Simulation summary

Task: estimate the hybrid DFT (HSE06) result for rhombohedral GaAl$_4$P$_2$As$_3$(11$\bar{2}$0) (No. 160) (7.9-Å-thick slab).
Answer: calculated min. direct gap 2.136 eV

Task: estimate the hybrid DFT (HSE06) result for monoclinic Hg$_2$Zn$_2$S$_3$Se (No. 8).
Answer: unit-cell parameter a 15.02 Å, lattice parameter b 4.044 Å, lattice parameter c 7.037 Å, density 6.210 g cm⁻³, avg. NN distance r$_{NN}$ 2.420 Å and β (conventional cell) 117.8 degrees

Q: What does r²SCAN+SOC give for Cl substituting for S (site 1 of 3) in PdNb2S6 (C2/m) (5.56% Cl)?
A: The average DOS within approximately ±0.4 eV of the Fermi level is 0.173 states/eV per atom.

Task: estimate the SOGGA result for hexagonal Ti$_2$Co$_3$Si(10$\bar{1}$0) (No. 194) (12.4-Å-thick slab).
Answer: electron work function 4.2 eV

Task: estimate the r²SCAN+D3(BJ)-ATM result for the (110) surface of Sr3CaS4 (P4/mmm) (5.9 Å film).
Answer: surface formation energy 0.5 J m-2

Q: What does SOGGA give for P replacing S (site 2 of 2) in tetragonal Cd$_5$OS$_4$ (No. 119) (1 in every 12 substituted)?
A: The net magnetic moment of the simulation cell (spin only) is 1 Bohr magnetons and the maximum atom-resolved spin moment is 0.236 Bohr magnetons.

Task: estimate the r²SCAN+rVV10 result for tetragonal VN(110) (No. 109) (5.6-Å-thick slab).
Answer: surface formation energy 3.7 J m-2

Task: estimate the SevenNet-0 (machine-learned potential) result for orthorhombic FeCo$_5$ (No. 65).
Answer: average volume per atom 11 Å^3/atom

Task: estimate the DFT (r2SCAN) result for tetragonal Hf$_5$TaFe$_4$(110) (No. 123) (4.4-Å-thick slab).
Answer: calculated band gap E$_g$ 0.0 eV

Task: estimate the DFT (r2SCAN) result for a thin (010)-oriented layer of MnFe$_6$Al$_5$ (~12 Å thick ({110} of the parent cubic lattice), outermost Al replaced by Mg) (remark: doubtful).
Answer: average DOS within approximately ±0.2 eV of the Fermi level 0.701 states/eV per atom, spin polarization near E$_F$ -5.95 % and maximum atom-resolved spin moment 2.570 Bohr magnetons

Q: What does DFT-PBEsol give for Sn substituting for Al (site 2 of 4) in Ti7Cu3Al4 (P4mm) (12.5% Sn)?
A: The average DOS within approximately ±0.4 eV of the Fermi level is 0.968 states/eV per atom.

Q: What does SevenNet-0 (machine-learned potential) give for a neutral Y vacancy in Y6In2CO (Fm-3m) (30-atom cell, from the pure elements)?
A: The defect formation energy is 1.6 eV.

Q: What does evGW@r²SCAN give for Nb replacing Ga in wurtzite GaP (1 in every 18 substituted)?
A: The calculated max. energy gap near E$_F$ is 0.851 eV and the calculated E$_{LUMO}$ − E$_{HOMO}$ is 0.851 eV.
In the lab, GaP (wurtzite, P63mc) shows a band gap of 2.13 eV (nanostructure, 4 K).

Task: estimate the DFT (r2SCAN) result for Ta replacing Y in hexagonal Y$_2$PTe (No. 194) (1 in every 16 substituted) (remark: doubtful: it includes the strain energy of another functional's geometry).
Answer: substitution energy 3.5 eV

Q: What does DFT (LDA) give for the (010) surface of V5Ru6Zn (Cmmm) (12.6 Å film)?
A: The electron work function is 4.8 eV.

Q: What does HISS give for trigonal Y$_3$ScC$_2$Se$_2$(11$\bar{2}$0) (No. 156) (9.1-Å-thick slab)?
A: The calculated band gap E$_g$ is 1.1 eV.